First-principles data

Ti2S3Se (space group C2/m); vdW-DF-C09 (remark: doubtful: it includes the strain energy of another functional's geometry); formation enthalpy -1.52 eV/atom
SrAuSn (space group P4/nmm), lattice fixed to that of SrRhSn; BEEF-vdW (remark: doubtful: the average over energy may be far from the value at the Fermi level itself, and can even change the other way); density of electronic states g(E) within roughly 0.2 eV on either side of the Fermi level 0.676 states/eV per atom
K3MgCoBiO6 (space group C2); HSE; lowest optical-branch frequency at the BZ center (negative for an imaginary mode) 108.2 cm⁻¹
TiAuIn2 (space group P4/mmm); HSE (remark: without LO-TO splitting); highest Γ-point phonon frequency 230 cm⁻¹
1T-VTe2 (space group P-3m1), -1.5% biaxial strain in the (0001) plane; HSE12s; calculated Eg 0.00 eV
Sr2CaO3 (space group P-3m1), +0.5% biaxial strain in the (0001) plane; GGA-PBEsol; calculated Eg 3.19 eV
Pb3Sn3S2Se4 (space group P-3m1); r²SCAN; volume per atom 27.4 Å³ per atom
InAlS3 (space group R3m), (0001)-plane biaxial strain: +1.5%; HSE06+D3(BJ); calculated Eg 2.72 eV
ordered Ta0.5Nb0.5F4 (space group Cmmm); DFT-LDA; calculated Eg 0.00 eV
AlNbO4 (space group Pnc2); WC (remark: doubtful: it includes the strain energy of another functional's geometry); formation enthalpy -2.88 eV/atom
ScCu4In (space group F-43m); PET-OMat-S (machine-learned potential); lowest optical-branch frequency at the BZ center (negative for an imaginary mode) 99.39 cm⁻¹
K3La3S3Te2Se (space group Cm); r²SCAN (remark: doubtful); effective mass of electrons 0.69 m_e
SrMo2O4 (space group I41/amd); HSE; volume per atom 13.1 Å³ per atom
NaBaBO3 (space group C2/m); GGA-PBEsol; formation enthalpy -2.58 eV/atom
NiSnF6 (space group R-3), pressurized to 10 GPa; MACE-MPA-0 (machine-learned potential); volume per atom 11.4 Å³ per atom; vs experiment: NiSnF6 (R-3) at ambient pressure: volume 13.18 Å³/atom (diffraction)
3R-TaSe2 (space group R3m), pressurized to 6 GPa; r²SCAN+rVV10; volume per atom 20.2 Å³ per atom; vs experiment: TaSe2 (P63/mmc) at ambient pressure: volume 21.67 Å³/atom (diffraction)
TaNb2Ru (space group F-43m); GGA-PBEsol; bulk modulus 231 GPa
CuSc4AlTe8 (space group P-42m), lattice fixed to that of CuIn4AlTe8; r²SCAN; lowest optical-branch frequency at the BZ center (negative for an imaginary mode) 16.30 cm⁻¹
fluorite-type SrCl2 (space group Fm-3m), (001)-plane biaxial strain: -3%; DFT-LDA; calculated Eg (direct) 4.911 eV; vs experiment: unstrained SrCl2 (Fm-3m): band gap 7.5 eV (Cl K and L2)
SrCa2O3 (space group P-3m1), pressurized to 4 GPa; M11; calculated Eg 10.19 eV
TiAgB (space group Cmcm); PET-OMAD-S (machine-learned potential); formation enthalpy -0.55 eV/atom
V2Ru3Ir3 (space group P-6m2); GGA-PBEsol; elastic constant C33 612.7 GPa; elastic constant C44 167.8 GPa; Voigt-Reuss-Hill Poisson ratio ν_VRH 0.272; polycrystalline longitudinal elastic wave velocity vl 6.126 km s⁻¹; vt (polycrystal) 3.429 km s⁻¹; Debye temperature derived from elastic moduli 478.2 K
Ni3In (space group Pm-3m), uniaxial ε_[001] = +2.4%, ε⊥ = 0; HSE; density of electronic states g(E) within roughly 0.2 eV on either side of the Fermi level 0.337 states/eV per atom; spin polarization around the Fermi energy -8.77 %; maximum site-projected spin moment 0.600 μ_B; strain energy 4.446 meV/atom; stress along the uniaxial loading direction (positive for tension) 4.279 GPa
RhBiSe (space group P213); AM05 (remark: doubtful: it includes the strain energy of another functional's geometry); formation enthalpy -0.41 eV/atom
B2Al2N3As (space group Pmm2); optB88-vdW; volume per atom 10.3 Å³ per atom
Al2S3 (space group C2/m); HSE06+D3(BJ) (remark: without LO-TO splitting); highest Γ-point phonon frequency 561 cm⁻¹
Na2YCuI5Br (space group P1); GGA-PBEsol (remark: doubtful); effective mass of electrons 1.32 m_e
HfCoGe (space group P4/nmm); MACE-MPA-0 (machine-learned potential); elastic constant C44 66.06 GPa; Voigt-Reuss-Hill Poisson ratio ν_VRH 0.294; polycrystalline longitudinal elastic wave velocity vl 4.846 km s⁻¹; vt (polycrystal) 2.619 km s⁻¹; Debye temperature derived from elastic moduli 348.5 K
CaSiN2 (space group I-42d), at 15 GPa; HISS; calculated Eg (direct) 6.392 eV; vs experiment: CaSiN2 (orthorhombic, Pbca) at ambient pressure: optical gap 4.16 eV (approximate value, diffuse reflection spectrum)
In5N4P (space group R3m), -1.5% uniaxial strain along [0001]; GFN1-xTB (tight binding); volume per atom 19.0 Å³ per atom
Sb6O8S (space group R-3); GGA-PBEsol; bulk modulus 33 GPa
MAX-phase Zr2InN, uniaxial ε_[0001] = +1.5%, ε⊥ = 0; BEEF-vdW; density of electronic states g(E) within roughly 0.2 eV on either side of the Fermi level 0.425 states/eV per atom; strain energy 2.416 meV/atom; stress along the uniaxial loading direction (positive for tension) 3.079 GPa